First-principles data

Calculations on chalcopyrite CuGaSe2 with MACE-MPA-0 (machine-learned potential) yield a cell volume per atom of 22.7 Å3/atom. Measurements on it find a volume of 21.76 Å³/atom (293 K, diffraction).
With PBE+D3(BJ), we obtain for ZrPt2Se6 in P-3m1 (+2% uniaxial strain along [1-100]) a cell volume per atom of 21.6 Å3/atom.
Calculations on In3AlO6 in Cm with MACE-MPA-0 (machine-learned potential) yield a cell volume per atom of 12.5 Å3/atom.
With PBE+D3(BJ), we obtain for SnPtTe4 in P-3m1, no. 164 a cell volume per atom of 27.1 Å3/atom.